NaCo2(SO3)2(OH)·H2O (P-1): theory against experiment

Volume: calculated: r²SCAN+U+rVV10 10.89 Å³/atom | measured: 11.29 Å³/atom (293 K, diffraction)